DFT results

We ran PBEsol on NiAs-type nickel(II) telluride (-3% strain applied along the [0001] axis) and found that its volume is 17.5 Å³/atom. As measured, unstrained NiTe (P63/mmc) has a volume of 18.15 Å³/atom (diffraction).
We ran MACE-MPA-0 (machine-learned potential) on Hf2 In2 O7 in #12 and found that its shear modulus (Hill average) is 27.74 GPa, its Young's modulus (Hill average) is 76.27 GPa, its Poisson's ratio (Hill average) is 0.375, its longitudinal speed of sound in a polycrystal is 4.528 km/s, its transverse speed of sound in a polycrystal is 2.026 km/s and its elastic Debye temperature is 272.3 K.
When C2 Hf1 Si1 in #160 (+3.38% shear deformation between [11-20] and [1-100]) is calculated with LDA, the energy relative to the unstrained cell is 4.586 meV/atom and the shear stress is 3.409 GPa.
When Ba2 I2 S1 in #72 is calculated with PBE (remark: doubtful), the hole mass (harmonic mean over directions) is 2.708 m_e.
When Cl1 Co1 N2 Zr1 in #22 (+3.6% (001) biaxial strain) is calculated with PBEsol (remark: doubtful), the energy relative to the unstrained cell is 13.47 meV/atom.
When C2 Hf2 N3 Ti3 in #44 (-1% (001) biaxial strain) is calculated with MACE-MPA-0 (machine-learned potential), the energy relative to the unstrained cell is 4.062 meV/atom and the mean in-plane stress, positive in tension is -6.165 GPa.
When Al5InSb4As2 in Cm is calculated with LDA, the volume is 27.0 Å³/atom.
We ran PBE on Ni1 Pd1 in #187 (FM state) and found that its lattice constant a is 2.706 Å, its lattice constant c is 4.225 Å, its density is 10.23 g/cm³ and its mean distance to the nearest neighbour is 2.628 Å.
We ran r2SCAN on Ru4GeSi3 in R3 (-3% biaxial strain in the (0001) plane) and found that its energy relative to the unstrained cell is 35.96 meV/atom and its mean in-plane stress, positive in tension is -14.79 GPa.
When AuCu5Sn6 in P-3m1 (+1.5% biaxial strain in the (10-10) plane) is calculated with PET-OMat-S (machine-learned potential), the energy relative to the unstrained cell is 2.744 meV/atom and the mean in-plane stress, positive in tension is 1.362 GPa.
When Ba1 K2 S2 in #164 is calculated with LDA, the mean electron mass is 0.31 m_e.
When Mg4 S2 Se1 Te1 in #156 (-1.5% (0001) biaxial strain) is calculated with HSE06@PBE, the theoretical smallest direct gap is 1.952 eV.
We ran HSE06 on Hf1 Se2 Sn1 Te2 in #5 (-0.75% strain applied along the [100] axis) and found that its theoretical band gap is 0.98 eV.
We ran PET-OMat-S (machine-learned potential) on Fe2Co3Ni3 in P4mm (-0.75% uniaxial strain along [110]) and found that its energy relative to the unstrained cell is 0.475 meV/atom and its uniaxial stress, positive in tension is -1.886 GPa.
When A-type gadolinium oxide (+1% (0001) biaxial strain) is calculated with PBEsol, the net moment is 2.80 μB/atom.
We ran PBE on B2 Mg1 O6 Sr2 in #12 and found that its theoretical band gap is 4.59 eV. Experimentally, B2 Mg1 O6 Sr2 (C2/m) has an optical gap of 7.21 eV (single crystal, UV cut-off edge in transmission).
We ran PBEsol on SiGe in Cm and found that its volume is 21.4 Å³/atom.
When Br1 P1 Sr1 in #107 is calculated with MACE-MPA-0 (machine-learned potential) (remark: without LO-TO splitting), the top optical phonon is 330 cm-1.
When Cu1 Ga1 O8 W2 in #3 (-1.5% (001) biaxial strain) is calculated with PBEsol, the lattice constant a is 4.529 Å, the lattice constant b is 5.550 Å, the lattice constant c is 4.986 Å, the density is 8.332 g/cm³, the mean distance to the nearest neighbour is 1.877 Å and the shortest distance from W to its first shell of neighbours is 1.808 Å.
We ran PBEsol on N2 Sc1 Y1 in #12 (-0.8% strain applied along the [100] axis) and found that its lowest optical phonon at the zone centre (negative if imaginary) is 99.67 cm⁻¹.
We ran PET-OMat-S (machine-learned potential) on In2Cu in P-3m1 and found that its energy of formation is 0.10 eV/atom.
We ran PBEsol on Au6 Cs4 S5 in #157 (+4.5% (0001) biaxial strain) and found that its strain normal to the (0001) plane is -5.264 %.
When MnFePt3Ni3 in P-4m2 is calculated with r2SCAN+rVV10, the net moment is 1.30 μB/atom.
When nickel orthosilicate spinel (spin-restricted) is calculated with PBEsol+U (remark: doubtful: it includes the strain energy of another functional's geometry), the energy relative to the ferromagnetic start is 3127 meV per Ni atom.